DFT (r2SCAN) run on AuGa₂Sc₄Zn in R-3m finished: volume = 18.9 Å³ per atom
DFT (r2SCAN) run on Ac₃N₆V₂ in I4/mmm finished: volume = 15.0 Å³ per atom
r²SCAN+rVV10 run on Bi₅Cs₃Cu₂S₁₀ in Pnnm finished: volume = 27.3 Å³ per atom [lab value: volume = 27.72 Å³/atom (diffraction)]
DFT (r2SCAN) run on As₃GaLa₂Pd₄ in P-4m2 finished: volume = 19.5 Å³ per atom